{"compound": "Sr3GeO", "space_group": "R-3", "method": "r²SCAN+rVV10", "average volume per atom [Å^3/atom]": 28.2, "observed": "Sr3GeO (Pnma): volume 25.73 Å³/atom (diffraction)"}
{"compound": "Ge3AsTe4", "space_group": "Imm2", "method": "r²SCAN+rVV10", "average volume per atom [Å^3/atom]": 26.1}